Simulation summary

GaAlN2 [#156] | DFT (LDA) | ε∞ (isotropic average) 5.161 | static refractive index n(0) averaged over directions 2.272 | signed birefringence (nε − nω) 0.037; vs experiment: Al0.5Ga0.5N (alloy, P63mc): electronic permittivity = 4.4 (film, in the basal plane, infrared ellipsometry)
molybdenum diselenide, isolated sheet | MS2 | ionisation energy 5.47 eV
cesium hydride [#221] | DFT-PBEsol | ν (Hill average) 0.186 | polycrystalline longitudinal elastic wave velocity vl 2.650 km s⁻¹ | transverse wave speed cT in a polycrystalline solid 1.647 km s⁻¹ | Debye temperature from elastic constants 182.9 K
Ta4WTiC6 [#12], (100) biaxial strain, ε = +2.4% | vdW-DF-cx | electronic DOS in a window of about ±0.4 eV centered on the Fermi energy 0.339 states/eV per atom | energy difference ΔE with respect to the unstrained lattice 23.31 meV atom⁻¹ | mean biaxial stress (tension positive) 14.08 GPa
Sn2Si3CGe4 [R3m] | DFT-PBEsol | ΔEf 0.39 eV/atom
Zn2SeTe [#156] | DFT-PBE | bulk modulus K 48 GPa
Ca3SnI8 [P3m1], +0.5% biaxial strain in the (0001) plane | rev-vdW-DF2 | a-axis lattice constant 4.491 Å | c 27.83 Å | density 4.284 g/cc | average nearest-neighbor distance 3.153 Å | minimum first-shell distance around I 3.137 Å | longest center-to-vertex distance in the I coordination polyhedron 3.202 Å
zinc-blende SiSn | DFT-HSE06 | calculated lowest direct bandgap 1.304 eV
gallium telluride, isolated sheet, biaxial in-plane strain ε = +2.4% | DFT-PBEsol | average nearest-neighbor distance 2.561 Å | thickness between the outermost atoms 4.885 Å | minimum first-shell distance around Ga 2.431 Å | longest center-to-vertex distance in the Ga coordination polyhedron 2.691 Å
Lu2AgTl [#225] | optB88-vdW | electronic DOS in a window of about ±0.2 eV centered on the Fermi energy 0.699 states/eV per atom | Fermi velocity averaged over the Fermi surface 2.876 10⁵ m/s
Ni4AgCuSn2 [#166] | DFT-PBE | volume per atom 14.3 Å^3/atom
CdZn3Te4 [P3m1], +1% uniaxial strain along [0001] | PBE0 | calculated bandgap 2.28 eV
NaTaN2 [R-3m] | DFT-r2SCAN | volume per atom 14.0 Å^3/atom
La2RuAlO6 [#87] | DFT-PBEsol | volume per atom 11.4 Å^3/atom
EuSrAsI [#160] | PET-OMat-S (machine-learned potential) | volume per atom 35.2 Å^3/atom
In2Ga2SSe3 [#156], (0001) biaxial strain, ε = +2% | GW (G0W0@PBE) (remark: doubtful: the step to a band edge, which was taken from another method's bands, may not hold here) | calculated lowest direct bandgap 0.306 eV
FeCoMnNi [#47], [100] axis strained uniaxially by -2% | revTPSS | electronic DOS in a window of about ±0.2 eV centered on the Fermi energy 1.218 states/eV per atom | Fermi velocity averaged over the Fermi surface 2.813 10⁵ m/s | electron spin polarization in an energy window around EF 28.92 % | highest spin magnetic moment among all atomic sites 1.829 μ_B
LaZn3C2 [#191] | DFT-PBE | ΔEf 0.64 eV/atom
TaWMo2Si8 [#47] | PBEsol+SOC | calculated bandgap 0.00 eV
W3TaS5Se3 [#156], using the W3VS5Se3 cell parameters | rev-vdW-DF2 | average nearest-neighbor distance 2.466 Å | average distance from the Ta site to its 6 nearest neighbors 2.506 Å
GaAl4P5 [#44], using the GaAl4As5 cell parameters | PBEsol+D3 | calculated lowest direct bandgap 1.662 eV
MgAl2SiO6 [P-3m1], -3% biaxial strain in the (0001) plane | PBE+D3(BJ) | ε⊥ (normal to the (0001) plane) 1.906 %
MoCo2Al [#123] | DFT (LDA) | electronic DOS in a window of about ±0.2 eV centered on the Fermi energy 0.529 states/eV per atom | Fermi velocity averaged over the Fermi surface 3.659 10⁵ m/s
BN [P-6m2], -2.4% biaxial strain in the (0001) plane, other dimensions held | rev-vdW-DF2 | energy difference ΔE with respect to the unstrained lattice 37.25 meV atom⁻¹ | mean biaxial stress (tension positive) -29.42 GPa
low quartz (silica), (0001) biaxial strain, ε = -0.8% | DFT-r2SCAN | calculated bandgap 6.64 eV; vs experiment: unstrained SiO2 (quartz, P3121): band gap = 9.0 eV (approximate)
Al2PSb [#160] | GW (G0W0@PBE) | calculated bandgap 1.16 eV
Co2PtNiSi4 [#6], (001) biaxial strain, ε = -2% | DFT-PBEsol | longest center-to-vertex distance in the Co coordination polyhedron 2.838 Å | ε⊥ (normal to the (001) plane) 1.848 %
TaWSe4 [#187], [11-20] axis strained uniaxially by +1% | DFT (LDA) | electronic DOS in a window of about ±0.2 eV centered on the Fermi energy 0.440 states/eV per atom
Ga2NAs [R3m] | r2SCAN+D3(BJ)-ATM | electronic DOS in a window of about ±0.2 eV centered on the Fermi energy 0.123 states/eV per atom
yttrium oxide [#167], (11-20) biaxial strain, ε = -1.6% | PBE0@PBE | calculated lowest direct bandgap 6.912 eV; vs experiment: unstrained Y2O3 (Ia-3): band gap = 5.6 eV (approximate)
YIn3O6 [#146] | HSE06@PBE | calculated bandgap 3.49 eV
Al2SeS, isolated sheet, using the Ga2SeS cell parameters | DFT-r2SCAN | electron affinity χ 3.84 eV